DFT results

Ge₂SeS (space group Pmc2₁) / HSE06 hybrid DFT / theoretical VBM–CBM gap: 1.56 eV [measured: Ge2SeS (alloy, Pnma): band gap 1.38 eV (polarised absorption and photoreflectance)]
cadmium zinc thiocyanate (space group P1̄) / DD-r2SCANH with spin-orbit coupling / theoretical VBM–CBM gap: 5.65 eV
Ga₂Sr₃N₄ (space group Pnna) / r2SCAN meta-GGA / theoretical VBM–CBM gap: 2.15 eV
TiLiNSe (space group Pmmn) / HSE06 hybrid DFT / theoretical VBM–CBM gap: 0.43 eV